Computed values

When tetragonal TlInTe2 (I4/mcm) is calculated with r2SCAN meta-GGA, the volume is 34 Å³/atom. Experimentally, it has a volume of 32.28 Å³/atom (diffraction).
When chalcopyrite cadmium tin arsenide is calculated with OFR2, the volume is 28 Å³/atom.
When β-brass (CuZn) (Pm$\bar{3}$m) is calculated with r2SCAN meta-GGA, the cohesive energy is 2.78 eV per atom.
When C40 NbSi2 (P6222) is calculated with DFT-LDA, the magnetic moment is 0.0 μB/atom.
When BiCdClO$_2$ (P2$_1$/m) is calculated with r²SCAN+rVV10, the cohesive energy is 3.61 eV per atom.
When ε-FeSi (P213) is calculated with vdW-DF3-opt2, the longitudinal speed of sound is 8.04 km/s, the transverse speed of sound is 4.74 km/s and the Debye temperature is 705 K. Measurements on FeSi (P213) find a Debye temperature of 680 K (single crystal, from elastic constants, from measured low-temperature elastic constants).
We ran BLYP on C15 Co$_2$Ta and found that its magnetic moment is 0.2 μB/atom.
We ran HSE06 hybrid DFT on Cs3Sb2I9 (P-3m1) and found that its computed band gap is 2.0 eV. Measurements on it find a band gap of 2.05 eV (layered perovskite).